Fr2CuAgTiTe4 in C222, no. 21 | DFT (PBEsol) (remark: without LO-TO splitting) | highest optical phonon frequency at Γ: 283 cm^-1
LaAuGa6 in P4/mmm, no. 123, at 15 GPa | HSE12s (remark: without LO-TO splitting) | highest optical phonon frequency at Γ: 312 cm^-1
Pd2CuZn5 in I4/mmm | MACE-MPA-0 (machine-learned potential) (remark: without LO-TO splitting) | highest optical phonon frequency at Γ: 204 cm^-1
K2MgH3F in Immm, +1% biaxial strain in the (001) plane | r2SCAN meta-GGA (remark: without LO-TO splitting) | highest optical phonon frequency at Γ: 1176 cm^-1
TiSi3C4 in P-4m2, no. 115 | DFT (PBEsol) (remark: without LO-TO splitting) | highest optical phonon frequency at Γ: 854 cm^-1
Cd4SSeTe2 in P-42m, no. 111, +4.5% shear strain between [001] and [100] | Stillinger-Weber (force field) (remark: without LO-TO splitting) | highest optical phonon frequency at Γ: 339 cm^-1
CdSiF6 in R-3, no. 148 | DFT (PBEsol) (remark: without LO-TO splitting) | highest optical phonon frequency at Γ: 701 cm^-1
BeTe in F-43m | DFT (PBEsol) (remark: without LO-TO splitting) | highest optical phonon frequency at Γ: 472 cm^-1 [measured: BeTe (F-43m): highest zone-centre phonon = 461 cm⁻¹ (film, Raman scattering)]
Rb2TeO3 (rubidium tellurite) in P321, no. 150 | DFT (PBEsol) (remark: without LO-TO splitting) | highest optical phonon frequency at Γ: 745 cm^-1
Pb5HgSe4Te2 in P-6m2, no. 187 | DFT (PBEsol) (remark: without LO-TO splitting) | highest optical phonon frequency at Γ: 159 cm^-1
Ti3C2P in P63/mmc, no. 194 | DFT (PBEsol) (remark: without LO-TO splitting) | highest optical phonon frequency at Γ: 653 cm^-1
Na2BaSrAs2 in P-4m2, no. 115 | HSE06 hybrid DFT (remark: without LO-TO splitting) | highest optical phonon frequency at Γ: 179 cm^-1
Cu4SnSb10 in R3m, no. 160 | DFT (PBEsol) (remark: without LO-TO splitting) | highest optical phonon frequency at Γ: 222 cm^-1
CsCl-type RhIn in Pm-3m, no. 221, -0.8% biaxial strain in the (110) plane | DFT-LDA (remark: without LO-TO splitting) | highest optical phonon frequency at Γ: 197 cm^-1
YScAuAg in P4mm, no. 99 | PET-MAD-S 1.6 (machine-learned potential) (remark: without LO-TO splitting) | highest optical phonon frequency at Γ: 204 cm^-1
Cu2CdSiS4 in Pmn21, no. 31, at 7.5 GPa | r2SCAN meta-GGA (remark: without LO-TO splitting) | highest optical phonon frequency at Γ: 565 cm^-1
TaRh2 in Cmmm, no. 65, +1.6% biaxial strain in the (001) plane | DFT (PBEsol) (remark: without LO-TO splitting) | highest optical phonon frequency at Γ: 234 cm^-1
YAgS2 in P-3m1 | PET-OMAD-S+D3(BJ) (machine-learned potential) (remark: without LO-TO splitting) | highest optical phonon frequency at Γ: 289 cm^-1
Ti2Mo2Ru in I4/mmm, no. 139 | r2SCAN meta-GGA (remark: without LO-TO splitting) | highest optical phonon frequency at Γ: 338 cm^-1
SrCaAl2Si2O8F2 in C2, -2.25% biaxial strain in the (010) plane | r2SCAN meta-GGA (remark: without LO-TO splitting) | highest optical phonon frequency at Γ: 981 cm^-1
LuTlSSe in P-6m2, no. 187 | DFT (PBEsol) (remark: without LO-TO splitting) | highest optical phonon frequency at Γ: 269 cm^-1
SrBi2Se6 in P-31m, no. 162 | MACE-MPA-0 (machine-learned potential) (remark: without LO-TO splitting) | highest optical phonon frequency at Γ: 165 cm^-1
Hf2MoPt in P4/mmm, no. 123 | DFT (PBEsol) (remark: without LO-TO splitting) | highest optical phonon frequency at Γ: 198 cm^-1
Zn4STe3 in Cm | PET-OMat-S (machine-learned potential) (remark: without LO-TO splitting) | highest optical phonon frequency at Γ: 271 cm^-1
La3CuSnSe7 in P63, no. 173, -1.2% biaxial strain in the (0001) plane | r2SCAN meta-GGA (remark: without LO-TO splitting) | highest optical phonon frequency at Γ: 255 cm^-1
Cd5Al3 in P4/mmm, no. 123 | PET-OMat-S (machine-learned potential) (remark: without LO-TO splitting) | highest optical phonon frequency at Γ: 178 cm^-1
SnHfSSe3 in P3m1, no. 156 | PET-OMat-S+D3(BJ) (machine-learned potential) (remark: without LO-TO splitting) | highest optical phonon frequency at Γ: 320 cm^-1
Li3NbSe3Te in R3m, no. 160 | r2SCAN meta-GGA (remark: without LO-TO splitting) | highest optical phonon frequency at Γ: 403 cm^-1
CsRb2KH4 in P4/mmm, -4.5% biaxial strain in the (001) plane | PBEsol+D3(BJ) (remark: without LO-TO splitting) | highest optical phonon frequency at Γ: 828 cm^-1
L10 NiFe, +3% uniaxial strain along [100], other dimensions held | DFT (PBEsol) (remark: without LO-TO splitting) | highest optical phonon frequency at Γ: 287 cm^-1
Cs3RbAu2P2 in Pm, no. 6, +1.5% biaxial strain in the (001) plane | DFT (PBEsol) (remark: without LO-TO splitting) | highest optical phonon frequency at Γ: 300 cm^-1
rock-salt LaSe in Fm-3m | PET-OMAD-S (machine-learned potential) (remark: without LO-TO splitting) | highest optical phonon frequency at Γ: 161 cm^-1